Calculated properties

compound; symmetry; system; method; result; observed
In3GaSe3S; R3m; +3% shear strain between [1-100] and [0001]; r2SCAN+D3(BJ); lowest optical-branch frequency at the BZ center (negative for an imaginary mode) 12.68 cm-1; -
BiIn2SbTe6; Pm; -1.5% isotropic strain within the (001) plane; r2SCAN+D3(BJ); lowest optical-branch frequency at the BZ center (negative for an imaginary mode) 34.07 cm-1; -
smithsonite (ZnCO3); R-3c; under 1.5 GPa pressure; GGA-PBEsol; "lowest optical-branch frequency at the BZ center (negative for an imaginary mode) 146.9 cm-1; average lattice thermal conductivity at 300 K 5.675 W/(m·K); κ_L (⊥ c, 300 K) 5.550 W/(m·K); κ_L along the c axis at 300 K 5.925 W/(m·K); mean κ_lat of the monoisotopic crystal at T = 300 K 5.766 W/(m·K)"; "ZnCO3 (R-3c): thermal conductivity = 3.31 W/(m K) (polycrystal, 99% dense, 308 K, measured on a machined disk); ZnCO3 (smithsonite, R-3c) at ambient pressure: thermal conductivity = 2.56 W/(m K) (298 K)"
Mg3Zn3S2Te3Se; Cm; +2% strain along the [010] axis, no transverse cell relaxation; r²SCAN; "lowest optical-branch frequency at the BZ center (negative for an imaginary mode) 42.53 cm-1; average electronic part of the relative permittivity 5.600; n_∞ (orientational average) 2.366"; -
SnH4; C2/c; under 8 GPa pressure; r2SCAN+rVV10; lowest optical-branch frequency at the BZ center (negative for an imaginary mode) 65.08 cm-1; -
CsKH2I4; I422; -; SevenNet-0+D3(BJ) (machine-learned potential); lowest optical-branch frequency at the BZ center (negative for an imaginary mode) -1010 cm-1; -
CsSbS2; R3m; -; MACE-MPA-0 (machine-learned potential); lowest optical-branch frequency at the BZ center (negative for an imaginary mode) -26.34 cm-1; -
In2Ga3BP6; Pmm2; -; PET-MAD-S 1.6 (machine-learned potential); lowest optical-branch frequency at the BZ center (negative for an imaginary mode) 52.75 cm-1; -
Ir4NbV3; I4/mmm; -; SevenNet-0 (machine-learned potential); lowest optical-branch frequency at the BZ center (negative for an imaginary mode) -104.0 cm-1; -
RbLiPtF6; P312; -; SOGGA; lowest optical-branch frequency at the BZ center (negative for an imaginary mode) 62.52 cm-1; -
ordered NbGa0.5Al1.5; R-3m; under 6 GPa pressure; HSE; lowest optical-branch frequency at the BZ center (negative for an imaginary mode) 104.4 cm-1; -
Cd2Zn3S2Se3; Imm2; +1.5% isotropic strain within the (001) plane; GGA-PBEsol; lowest optical-branch frequency at the BZ center (negative for an imaginary mode) 36.06 cm-1; -
TiNbGe2As2; P4mm; -; SevenNet-0 (machine-learned potential); lowest optical-branch frequency at the BZ center (negative for an imaginary mode) 77.67 cm-1; -
Ti3Ir2Ga3; P-62m; -; GGA-PBEsol; "lowest optical-branch frequency at the BZ center (negative for an imaginary mode) 105.0 cm-1; phonon resistivity ρ_ph perpendicular to c at T = 300 K 95.42 μΩ cm; phonon-limited electrical resistivity ρ_c at 300 K 58.19 μΩ cm; electron-phonon mass enhancement parameter λ 0.335; electron mean free path at 300 K 4.553 nm"; -
Ba2SrTi3O9; P3m1; -; GGA-PBEsol; "lowest optical-branch frequency at the BZ center (negative for an imaginary mode) 98.25 cm-1; average electronic part of the relative permittivity 6.090; average lattice thermal conductivity at 300 K 4.085 W/(m·K); κ_L (⊥ c, 300 K) 4.131 W/(m·K); κ_L along the c axis at 300 K 3.995 W/(m·K); mean κ_lat of the monoisotopic crystal at T = 300 K 4.094 W/(m·K)"; -
Sr4Zn2SbAsBi2; Cm; -; PET-OMAD-S (machine-learned potential); lowest optical-branch frequency at the BZ center (negative for an imaginary mode) 34.54 cm-1; -